Simulation summary

DFT (r2SCAN) run on Hf4Re3Co (space group Im-3m) finished: ΔHf = -0.35 eV/atom
DFT (r2SCAN) run on Ag2SnTe3 (space group Cc) finished: mass density = 5.91 g/cm³, E_hull (compound itself excluded from the hull) = -5 meV atom⁻¹, E_coh per atom = 2.80 eV/atom
DFT-PBE run on CsLi4Cl5 (space group Cmcm) finished: ΔHf = -1.88 eV/atom
DFT (r2SCAN) run on manganese hexacyanoosmate(II) (Mn2Os(CN)6) (space group P-31m) finished: ΔHf = -0.04 eV/atom
DFT-PBE run on calcium bromide (CaBr2) (space group P-3m1) finished: ΔHf = -2.07 eV/atom [measured: CaBr2 (Pnnm): formation enthalpy = -682.8 kJ/mol]
r²SCANh run on Ba2PbTiO5 (space group P4mm) finished: calculated smallest direct band-gap energy Eg,dir = 2.88 eV, mass density = 7.20 g/cm³, E_hull (compound itself excluded from the hull) = 124 meV atom⁻¹
r²SCAN+rVV10 run on NiMnO3 (space group P2_1/m) finished: mass density = 5.27 g/cm³, E_coh per atom = 5.04 eV/atom
DFT-PBE run on BaSiN2 (space group Cmce) finished: mass density = 5.18 g/cm³, E_hull (compound itself excluded from the hull) = -117 meV atom⁻¹, E_coh per atom = 5.38 eV/atom
hybrid DFT (HSE06) run on KSbSeS (space group P1) finished: calculated smallest direct band-gap energy Eg,dir = 1.85 eV
G₀W₀@r²SCAN run on SrB2O3F2 (space group P212121) finished: calculated Eg,dir − Eg (G0W0, no excitonic effects) = 0.53 eV
r²SCAN+rVV10 run on NpOs2 (space group Fm-3m) finished: mean atomic volume = 19.4 Å^3/atom [measured: NpOs2 (Fd-3m): volume = 17.78 Å³/atom (diffraction)]
r²SCANh run on copper oxysulfate (Cu2O(SO4)) (space group Fddd) finished: ΔHf = -1.12 eV/atom [measured: Cu2O(SO4) (C2/m): formation enthalpy = -223.8 kcal/mol (single crystal, 298 K)]